Benchmark for C9H11IO3 (P-1)

Volume: calculated: r²SCAN+rVV10 9.83 Å³/atom | measured: 10.49 Å³/atom (295 K, diffraction)